chalcopyrite GaAgSe2, start: HSE06 / G0W0 from HSE06 / minimum direct G0W0 band gap (HSE06 starting point): 1.84 eV / smallest vertical gap relative to the band gap E_g, both from HSE06-based G₀W₀: 0.00 eV; vs measured: band gap = 1.77 eV (optical transmission edge)
Hg4MgTe5 (space group I-4), start: HSE06 / G0W0 from HSE06 / minimum direct G0W0 band gap (HSE06 starting point): 0.77 eV / smallest vertical gap relative to the band gap E_g, both from HSE06-based G₀W₀: 0.00 eV
CdAg2GeTe4 (space group I-4), start: HSE06 / G0W0 from HSE06 / minimum direct G0W0 band gap (HSE06 starting point): 1.03 eV / smallest vertical gap relative to the band gap E_g, both from HSE06-based G₀W₀: 0.00 eV
YInTe2 (space group R-3m), start: HSE06 / G0W0 from HSE06 / minimum direct G0W0 band gap (HSE06 starting point): 1.61 eV / smallest vertical gap relative to the band gap E_g, both from HSE06-based G₀W₀: 1.04 eV
Sb4Te3Se3 (space group Cm), start: HSE06 / G0W0 from HSE06 / minimum direct G0W0 band gap (HSE06 starting point): 0.36 eV / smallest vertical gap relative to the band gap E_g, both from HSE06-based G₀W₀: 0.00 eV
CdHg2Se3 (space group Cc), start: HSE06 / G0W0 from HSE06 / minimum direct G0W0 band gap (HSE06 starting point): 0.47 eV / smallest vertical gap relative to the band gap E_g, both from HSE06-based G₀W₀: 0.00 eV
SiSe (space group C2/m), start: HSE06 / G0W0 from HSE06 / minimum direct G0W0 band gap (HSE06 starting point): 1.32 eV / smallest vertical gap relative to the band gap E_g, both from HSE06-based G₀W₀: 0.33 eV
TiAl8C7 (space group R-3m), start: HSE06 / G0W0 from HSE06 / minimum direct G0W0 band gap (HSE06 starting point): 1.06 eV / smallest vertical gap relative to the band gap E_g, both from HSE06-based G₀W₀: 0.58 eV
Cd2OTe (space group I-42d), start: HSE06 / G0W0 from HSE06 / minimum direct G0W0 band gap (HSE06 starting point): 0.91 eV / smallest vertical gap relative to the band gap E_g, both from HSE06-based G₀W₀: 0.12 eV
HgAg2SI2 (space group Cmc2_1), start: HSE06 / G0W0 from HSE06 / minimum direct G0W0 band gap (HSE06 starting point): 2.93 eV / smallest vertical gap relative to the band gap E_g, both from HSE06-based G₀W₀: 0.00 eV
SnZnAg2TeSe3 (space group Cm), start: HSE06 / G0W0 from HSE06 / minimum direct G0W0 band gap (HSE06 starting point): 0.76 eV / smallest vertical gap relative to the band gap E_g, both from HSE06-based G₀W₀: 0.00 eV
rutile SnO2, start: HSE06 / G0W0 from HSE06 / minimum direct G0W0 band gap (HSE06 starting point): 3.92 eV / smallest vertical gap relative to the band gap E_g, both from HSE06-based G₀W₀: 0.00 eV; vs measured: band gap = 3.64 eV